DFT results

SevenNet-l3i5 (machine-learned potential) gives MnFe2Al (space group I4/mmm) (+1.5% biaxial strain in the (100) plane) an atomic volume of 11.7 Å^3/atom.
PBE0@PBE gives ordered Ga₀.₅Al₀.₅N (space group P3m1) a calculated bandgap energy of 4.38 eV.
DFT (PBE) predicts that an atomically thin sheet of MoSeTe has a calculated direct band gap of 1.278 eV.
PET-MAD-S 1.6 (machine-learned potential) predicts that NaCuSe (space group P4/nmm) (under uniaxial strain of +2.4% in the [110] direction, other dimensions fixed) has a lowest zone-center optical phonon frequency (negative if imaginary) of 56.20 cm⁻¹.
r²SCAN+rVV10 predicts that Au₃Zn (space group Pm3̄m) has an electronic DOS in a window of about ±0.2 eV centered on the Fermi energy of 0.300 states/eV per atom and a mean magnitude of the group velocity on the Fermi surface of 10.58 10⁵ m/s.
DFT (PBEsol) predicts that ZnRuP₂ (space group R3m) has a calculated density of 5.149 g/cc, a mean distance to the closest neighbouring atom of 2.260 angstrom, a cell parameter a of 3.722 angstrom, a lattice parameter c of 18.42 angstrom and an average of the 4 shortest interatomic distances from the Zn site of 2.336 angstrom.
DFT-LDA gives HfSnO₄ (space group F4̄3m) a calculated direct band gap of 3.588 eV.
DFT (PBEsol) predicts that Pb2HfNbO6 (space group P4/mmm) (-1.5% biaxial strain in the (001) plane) (remark: doubtful) has a strain energy of 7.963 meV atom⁻¹.
PW91 gives ordered PtS₀.₅Se₁.₅ (space group C2/m) an electronic DOS in a window of about ±0.4 eV centered on the Fermi energy of 0.222 states/eV per atom.
DFT (PBE) predicts that Y₂Fe₃GeSi (space group Pmma) has a ΔE_f of -0.47 eV/atom.
SevenNet-l3i5 (machine-learned potential) gives HfZrNb2O8 (space group C222) (remark: without LO-TO splitting) a maximum zone-center phonon frequency (no LO-TO splitting) of 732 cm⁻¹.
PBE+D3(BJ) gives TiSn₃S₈ (space group P3̄m1) a calculated density of 4.252 g/cc, a mean distance to the closest neighbouring atom of 2.540 angstrom, a cell parameter a of 3.601 angstrom, a lattice parameter c of 22.97 angstrom and an average of the 3 shortest interatomic distances from the S site of 2.540 angstrom.
revPBE predicts that Ta₂O₅ (tantalum pentoxide) (space group Pmm2) ([001], [100] shear strain component = +0.75%) has a calculated direct band gap of 2.805 eV. As measured, unstrained Ta2O5 (Amm2) has a band gap of 4.0 eV (powder, diffuse reflectance).
vdW-DF gives La₂ScAlO₆ (space group P4/mmm) (remark: doubtful: it includes the strain energy of another functional's geometry) a ΔE_f of -3.53 eV/atom.
DFT (PBEsol) gives Cd₇Sb (space group P4/mmm) an atomic volume of 22.1 Å^3/atom.
r2SCAN meta-GGA gives A15 triniobium aluminide (space group Pm3̄n) a cell parameter a of 5.180 angstrom, a calculated density of 7.305 g/cc, a mean distance to the closest neighbouring atom of 2.666 angstrom, a minimum distance from Nb to its nearest neighbors of 2.590 angstrom and a longest Nb–X distance (X = first-shell neighbor) of 3.172 angstrom. As measured, Nb3Al (Pm-3n) has a = 5.182 Å (polycrystal, X-ray diffraction) and a density of 7.3 g/cm³ (A15).
DFT (PBE) predicts that ordered W₀.₈Mo₀.₂N (space group Cm) (+1% uniaxial deformation along [100]) has an atomic volume of 10.4 Å^3/atom.
DFT-LDA gives Cu₂CdPb (space group Fm3̄m) an atomic volume of 16.8 Å^3/atom.
DFT (PBEsol) gives Cs₂LiScCl₆ (space group R3̄m) (+3.6% biaxial (101̄0) strain at constant perpendicular cell length) a strain energy of 9.173 meV atom⁻¹ and a mean in-plane stress σ_∥ (positive = tensile) of 1.369 GPa.
DFT (PBEsol) gives CoAlNi (space group P3m1) a calculated density of 7.033 g/cc, a mean distance to the closest neighbouring atom of 2.448 angstrom, a cell parameter a of 2.601 angstrom, a lattice parameter c of 5.827 angstrom and an average of the 12 shortest interatomic distances from the Al site of 2.525 angstrom.
MACE-MPA-0 (machine-learned potential) gives GaAlAsBi (space group I2₁2₁2₁) an atomic volume of 28.1 Å^3/atom.
DFT (PBE) gives InAl₂GaO₆ (space group R3) (+1% biaxial strain parallel to (0001)) a lowest zone-center optical phonon frequency (negative if imaginary) of 151.2 cm⁻¹, an ε_∞ (isotropic average) of 4.075, a zero-frequency electronic refractive index (directional average) of 2.019 and an extraordinary minus ordinary refractive index of -0.056.
GFN1-xTB (tight binding) gives TaNbW₂S₄Se₄ (space group P6̄m2) (+1.6% biaxial strain parallel to (0001)) an atomic volume of 17.9 Å^3/atom.
LAK predicts that SiGeO4 (space group P21/c) has an average electron effective mass of 0.36 m0.